Simulation summary

Within DFT (r2SCAN), Mo3Re2C4 (space group R3m) is found to have a computed bandgap of 0.00 eV. Ni3Co (space group Pnma) was studied in DFT (r2SCAN), where its net spin moment equals 1.00 Bohr magnetons per atom. In the lab, Ni3Co (alloy, Fm-3m) shows a saturation moment per atom of 0.9625 μB (magnetic induction). Ca2(SeO3)(SeO4) (space group P-1) was studied in r2SCANh, where its formation energy per atom equals -1.91 eV/atom. Within hybrid DFT (HSE06), Nb4Hf3Ba8O24 (space group P-3m1) is found to have a computed minimum direct energy gap of 4.67 eV, a computed band gap with SOC of 4.63 eV, a ρ of 7.07 g/cm³ and an E_compound − E_competing phases of -2 meV/atom. Within hybrid DFT (HSE06), permingeatite (Cu3SbSe4) is found to have a net spin moment of 0.00 Bohr magnetons per atom. CoNiLiF6 (space group P42nm) was studied in r2SCAN+U, where its ρ equals 4.14 g/cm³ and its E_compound − E_competing phases equals -2 meV/atom. Tc2AcNaO6 (space group Cmcm) was studied in r2SCAN+rVV10, where its formation energy per atom equals -2.34 eV/atom. Bi3CuSm5 (space group P63/mcm) was studied in DFT-PBEsol, where its ρ equals 9.85 g/cm³ and its D(EF) equals 1.00 per eV per atom. Within r2SCAN+rVV10, Ga2FeMn5 (space group P-4m2) is found to have a ρ of 7.57 g/cm³, an E_coh per atom of 3.70 eV/atom and a D(EF) of 0.466 per eV per atom. Ca3AgRuO6 (space group R-3c) was studied in r2SCAN with spin-orbit coupling in second variation, where its orbital moment mL of the most magnetic atom calculated with r²SCAN equals -0.014 μB. Within r2SCAN+U, VCsF3 (space group P63/mmc) is found to have a ρ of 4.77 g/cm³. BiTaO3S (space group P21/m) was studied in DFT-PBE, where its atomic volume equals 17.7 Å^3/atom. Na4Sn3S8 (space group C2/c) was studied in DFT (r2SCAN), where its net spin moment equals 0.00 Bohr magnetons per atom. Within hybrid DFT (HSE06), LaLiRb2Br6 (space group Fm-3m) is found to have a computed minimum direct energy gap of 5.29 eV. Fe2W (space group Fd-3m) was studied in DFT-PBE, where its compression modulus equals 258 GPa. Within DFT (r2SCAN), MoLaN3 (space group C2/c) is found to have a formation energy per atom of -1.10 eV/atom. Within r2SCAN+U, LiCoNbO4 (space group Cmc21) is found to have a highest magnetic moment on any atom of 2.56 μB, a Js of 0.00 T and a ferromagnetic stabilization energy relative to the lowest competing magnetic order of -2 meV per magnetic atom. Within r2SCAN+rVV10, Bi2YLiCs2 (space group Ibam) is found to have a ρ of 5.29 g/cm³, an E_compound − E_competing phases of -15 meV/atom and an E_coh per atom of 2.88 eV/atom. VBeRbS4 (space group I-4) was studied in a learned potential, harmonic, on a structure that the potential relaxed and DFT didn't, where its lowest Γ-point optical phonon frequency from a machine-learned potential (negative if imaginary) equals 44 1/cm, its highest Γ-point phonon frequency without LO-TO splitting (machine-learning potential) equals 634 1/cm, its lowest phonon frequency at cell-doubling wavevectors from a machine-learning potential (negative if imaginary) equals 36 1/cm, its wavenumber of the largest imaginary mode from a machine-learned force field (written as negative, 0 if absent) equals 0 1/cm, its MLIP maximum phonon frequency equals 651 1/cm and its average phonon frequency from a machine-learning interatomic potential equals 253 1/cm. CuBS (space group R3m) was studied in DFT-PBE, where its atomic volume equals 13.4 Å^3/atom. Ni16Ti7Si6 (space group Fm-3m) (compare: mixture) was studied in DFT-PBEsol, where its V0 (PBEsol) equals 11.86 Å^3/atom and its PBEsol formation energy equals -0.701 eV/atom. Y2RbSbSe5 (space group Pm) was studied in hybrid DFT (HSE06), where its computed minimum direct energy gap equals 1.93 eV. manganese monoxide (MnO) (space group F-43m) was studied in hybrid DFT (HSE06), where its net spin moment equals 0.00 Bohr magnetons per atom. GaLi2 (space group Cmcm) was studied in DFT-PBE, where its elastic shear modulus equals 28 GPa and its E equals 65 GPa. Within DFT (r2SCAN), TaTlNaF7 (space group Cmcm) is found to have a net spin moment of 0.00 Bohr magnetons per atom. SrCrHO2 (space group C2221) was studied in DFT-PBE, where its computed minimum direct energy gap equals 1.05 eV. EuH2B2O5 (space group Cm) was studied in DFT (r2SCAN) (remark: the magnetic order is undecided), where its highest magnetic moment on any atom equals 6.77 μB, its Js equals 0.82 T and its ferromagnetic stabilization energy relative to the lowest competing magnetic order equals 0.0 meV per magnetic atom. Within r2SCAN+rVV10, Al2Zn3Sb2Te3 (space group C2) is found to have an atomic volume of 28.6 Å^3/atom. LiOH·H2O (space group C2/m) was studied in hybrid DFT (HSE06), where its formation energy per atom equals -1.34 eV/atom. In experiments on it, the formation enthalpy is -188.77 kcal/mol for LiOH(H2O), or -1.3643 eV/atom (single crystal, 298 K). OsScSrBaO6 (space group F-43m) was studied in r2SCANh, where its net spin moment equals 0.00 Bohr magnetons per atom. KCaGeSe3 (space group Cm) was studied in DFT-PBE, where its computed bandgap equals 2.21 eV. Within r2SCAN+rVV10, ZrHfBr4 (space group P21/m) is found to have a ρ of 6.38 g/cm³, an E_compound − E_competing phases of 32 meV/atom and an E_coh per atom of 4.51 eV/atom.